Simulation summary

When NaZnP [P4/nmm, tetragonal] (+1.5% strain applied along the [001] axis) is calculated with HSE06@PBE, the theoretical electronic band gap is 1.8 eV.
When Li2TaNbO6 [R-3, rhombohedral] (-3.6% [0001] uniaxial strain, lateral dimensions fixed) is calculated with HSE06@PBE, the theoretical electronic band gap is 4.8 eV.
We ran HSE06 on MgHgAsBr [R3m] and found that its theoretical electronic band gap is 0.6 eV.
We ran PBEsol on KSr2AsBr2 [P-6m2] (on the lattice of KSr2AsI2) and found that its theoretical electronic band gap is 0.4 eV.
We ran PBEsol on LuBiAl2O6 [P4/mmm] (at 6 GPa) and found that its theoretical electronic band gap is 2.4 eV.
We ran B3LYP on SnSSe [P2/m, monoclinic] (+3% [001] uniaxial strain, lateral dimensions fixed) and found that its theoretical electronic band gap is 1.7 eV. As measured, SnSSe (alloy, P-3m1) has a band gap of 1.59 eV (nanostructure, diffuse reflectance).
We ran WC on In6As5Sb [Cm, monoclinic] and found that its theoretical electronic band gap is 0.0 eV.
We ran LAK on CoPd3Si8 [Cmmm, orthorhombic] and found that its theoretical electronic band gap is 0.0 eV.